Na3Hg2 (space group P42/mnm, tetragonal) was studied in DFT (PBE), where its formation energy equals -0.23 eV per atom. As measured, Na3Hg2 (P42/mnm) has a formation enthalpy of -22.2 kcal/mol. Within DD-r2SCANH, CaO2 (space group Pna21) is found to have an excess of the least direct gap over the band gap by DD-r2SCANH of 0.04 eV. Ca2YAlO5 (space group Ima2, orthorhombic) was studied in TASK, where its calculated band gap equals 4.71 eV. Within DFT (r2SCAN), LaIrZn (space group P-62m, hexagonal) is found to have a formation energy of -0.66 eV per atom. Within LDA against the same mixture, NiAs-type PtSb (space group P63/mmc) (compare: mixture) is found to have an energy in LDA above the mixture of its competing phases of -28 meV per atom. Within DFT (PBE), Cr2N (space group Pnnm) is found to have a formation energy of -0.38 eV per atom. As measured, Cr2N (P-31m) has a formation enthalpy of -25.2 kcal/mol, or -0.364 eV/atom (298 K). RbScSiO4 (space group P63) was studied in DFT (r2SCAN), where its electronic permittivity by r2SCAN equals 2.63. LiYSeS (space group P212121, orthorhombic) was studied in DFT (r2SCAN), where its density equals 3.79 g/cm³, its energy above competing phases equals 49 meV/atom and its cohesive energy equals 4.79 eV/atom. RbCrO2 (space group R-3m, rhombohedral) was studied in r2SCAN+U, where its volume equals 13.0 Å³ per atom. KCuMoS4 (space group I-4, tetragonal) was studied in r2SCAN+rVV10, where its formation energy equals -0.82 eV per atom. Within DFT (r2SCAN), CuTaF6 (space group Fm-3m, cubic) is found to have a density of 4.36 g/cm³, an energy above competing phases of 72 meV/atom and a cohesive energy of 5.03 eV/atom. Within hybrid DFT (HSE06), LiInF4 (space group Pbcn, orthorhombic) is found to have a calculated band gap of 6.63 eV. Within r2SCAN+rVV10, GdHg2 (space group P6/mmm, hexagonal) is found to have a formation energy of -0.53 eV per atom. Within r2SCAN+rVV10, B2C13N2 (space group Pc, monoclinic) is found to have a net magnetic moment of 0.00 μB per atom. Within DFT (r2SCAN), CaNp2B6 (space group P6/mmm, hexagonal) is found to have a bulk modulus of 137 GPa. Within r2SCAN+rVV10, CaMnF5 (space group C2/c, monoclinic) is found to have a largest atomic moment of 3.20 μB, a magnetisation of 0.00 T and a lead of parallel spins over the best other order of -28 meV per magnetic atom. Within DFT (r2SCAN), hexagonal La2O3 (space group P-3m1) is found to have a volume of 16.4 Å³ per atom. Experimentally, La2O3 (Ia-3) has a volume of 18.62 Å³/atom (diffraction). NaAg2PS4 (space group I222, orthorhombic) was studied in r2SCAN+rVV10, where its volume equals 20.8 Å³ per atom. Within DFT (PBE), Sr2CoO2Cl2 (space group I4/mmm, tetragonal) is found to have a formation energy of -2.08 eV per atom. Within r2SCAN+U, NaMnBr3 (space group R-3) is found to have a net magnetic moment of 0.00 μB per atom. Within DFT (r2SCAN), K3(SeO4)F (space group I4/mcm, tetragonal) is found to have a net magnetic moment of 0.00 μB per atom. Within DFT (PBE), CaLaIO6 (space group P-31c) is found to have a calculated band gap of 2.36 eV. Within hybrid DFT (HSE06), Lu2CI2 (space group R-3m, rhombohedral) is found to have a calculated least direct gap of 1.29 eV. Within DFT (PBE), Gd4Cu2S7 (space group C2/m, monoclinic) is found to have a volume of 21.8 Å³ per atom. K9Pb (space group P-1, triclinic) was studied in DFT (r2SCAN), where its net magnetic moment equals 0.00 μB per atom. Y3Mn4ZnAl (space group C2/m, monoclinic) was studied in r2SCAN+rVV10, where its lead of parallel spins over the best other order equals -107 meV per magnetic atom. KRe2ON3 (space group Pm, monoclinic) (no spin) was studied in r2SCAN+rVV10, where its bulk modulus equals 135 GPa. Within DFT (r2SCAN), L21 Rh2CuSn is found to have a formation energy of -0.36 eV per atom. CoInCrS4 (space group Imma, orthorhombic) was studied in DFT (r2SCAN), where its calculated band gap equals 0.25 eV. Within DFT (PBE), V2CrC3 (space group P63/mmc, hexagonal) is found to have a shear modulus of 227 GPa and a Young's modulus of 548 GPa. Co4Si3B (space group R3, rhombohedral) was studied in DFT (r2SCAN) (remark: the magnetic order is undecided), where its largest atomic moment equals 0.59 μB, its magnetisation equals 0.00 T, its size of the spin polarisation at Fermi level equals 0.0 % and its lead of parallel spins over the best other order equals -3.6 meV per magnetic atom. Within DFT (r2SCAN), K3Li2CuS3 (space group Pmmn) is found to have a formation energy of -1.21 eV per atom.